DFT results

Within PBEsol, YInAl2O6 (P-3m1) (on the lattice of ScInAl2O6) (remark: without LO-TO splitting) is found to have a highest-frequency Γ mode without LO–TO splitting of 835 cm⁻¹.

Within rev-vdW-DF2, rhombohedral Ge3BiGaTe6 (R3m) (+2.4% equibiaxial strain in (0001)) is found to have an E_strain of 5.847 meV/atom and an average in-plane stress (tensile positive) of 1.344 GPa.

trigonal CuCdGaO3 (P3m1) (pressure: 4 GPa) was studied in PET-MAD-S 1.6 (machine-learned potential), where its average volume per atom equals 10.7 Å³/atom.

rhombohedral Ga3In2N5 (R-3m) was studied in PBE, where its average volume per atom equals 11.0 Å³/atom.

Within PBE+D3(BJ), trigonal NbWS3Se (P3m1) (uniaxially strained by +2% along [11-20]) is found to have an average volume per atom of 18.8 Å³/atom.

Within PBE+D3, orthorhombic Cu2GeSe3 is found to have a density of states N(E) averaged over approximately EF ± 0.2 eV of 0.148 states/eV per atom.

Within PBE, tetragonal HfTaC2 (P-4m2) is found to have a density of states N(E) averaged over approximately EF ± 0.2 eV of 0.327 states/eV per atom and a ⟨vF⟩ of 6.019 10⁵ m/s.

monoclinic SnGeSi2O8 (P2/m) (+2.4% equibiaxial strain in (001)) was studied in PBE, where its theoretical bandgap equals 1.83 eV.

β-CrPO4 (+1.5% equibiaxial strain in (001)) was studied in r2SCAN (remark: not the ground state), where its total magnetic moment per atom equals 0.50 μB/atom.

rhombohedral SnC (R3m) (+1.5% equibiaxial strain in (0001)) was studied in PBE, where its average volume per atom equals 16.9 Å³/atom.

rhombohedral Li2CoMn3O8 (R-3m) was studied in HSE06, where its highest spin moment of any atom equals 2.372 μB.

Within PBEsol, ScTaH2 (Pmmm) is found to have a theoretical bandgap of 0.00 eV.

cubic NiAsSe (P2_13) (pressure: 4 GPa) was studied in rSCAN, where its average volume per atom equals 16.0 Å³/atom. Experiment gives NiAsSe (P213) at ambient pressure a volume of 16.66 Å³/atom (diffraction).

SnPBr (P3m1) was studied in LDA (remark: without LO-TO splitting), where its highest-frequency Γ mode without LO–TO splitting equals 313 cm⁻¹.

Within PBE, monoclinic Ti2GeSi3 (C2) (-1.5% equibiaxial strain in (001)) is found to have a theoretical bandgap of 0.00 eV.

orthorhombic TiMoSi2 (Pmc2_1) was studied in PBE, where its average volume per atom equals 14.5 Å³/atom.

hexagonal Ta3SnS6 (P6_3/mcm) (+1% equibiaxial strain in (11-20)) was studied in PBEsol, where its average volume per atom equals 20.9 Å³/atom.

rock-salt NaBr (Fm-3m) (+3% equibiaxial strain in (001)) was studied in HSE06, where its theoretical Eg^dir equals 5.281 eV. Experiment gives unstrained NaBr (Fm-3m) a band gap of 7.7 eV (single crystal).

Within rigid-ion Morse (force field), orthorhombic ZrTiO4 (Cmmm) (uniaxially strained by +0.75% along [001]) is found to have an average volume per atom of 11.6 Å³/atom.

Within r2SCAN, monoclinic Zr3TiO6Se2 (Pm) is found to have an average volume per atom of 15.2 Å³/atom.

Within PBE, trigonal Ca2NH (P-3m1) (strained +4.5% in shear between [11-20] and [1-100]) (remark: doubtful) is found to have a minimum optical phonon frequency ω_min at the Γ point (imaginary modes negative) of 121.1 cm⁻¹.

rhombohedral Cd5SSe4 (R3m) was studied in rSCAN, where its directionally averaged hole effective mass (harmonic mean) equals 0.253 m0.

orthorhombic WMoO6 (Amm2) (strained +3.38% in shear between [010] and [001]) was studied in vdW-DF-C09 (remark: doubtful), where its directionally averaged hole effective mass (harmonic mean) equals 1.570 m0.

Within PBE, an atomically thin sheet of WTe2 is found to have a density of states N(E) averaged over approximately EF ± 0.2 eV of 0.162 states/eV per atom.

Within PBEsol, GaAlN2 (P3m1) (-1.6% biaxial strain in the (0001) plane) is found to have a CBM effective mass of 0.26 m0.

Within LDA, rhombohedral NiZnPBr (R3m) is found to have an average volume per atom of 15.7 Å³/atom.

monoclinic Mn2PBr (Cm) was studied in HSE06, where its total magnetic moment per atom equals 0.00 μB/atom.

Ga4AlAs5 (Cm) was studied in r2SCAN, where its theoretical Eg^dir equals 0.927 eV. In the lab, Al0.2Ga0.8As (alloy, F-43m) shows a band gap of 1.7 eV (film, host layers of quantum well solar cell).

Within PBEsol, hexagonal MgZn2O3 (P6_3mc) (uniaxially strained by +2.4% along [1-100], zero transverse strain) is found to have an E_strain of 3.934 meV/atom and a tension-positive uniaxial stress of 4.715 GPa.

Within r2SCAN, tetragonal Cd2HgS3 (I-4m2) (-1% equibiaxial strain in (001)) is found to have an E_strain of 0.832 meV/atom and an average in-plane stress (tensile positive) of -0.452 GPa.

Within LDA, orthorhombic SrCaZr2O6 (Imm2) (remark: doubtful) is found to have a directionally averaged hole effective mass (harmonic mean) of 0.835 m0.

Within PBE, a sheet of Zr2SSe3 is found to have a VBM depth below vacuum of 5.75 eV.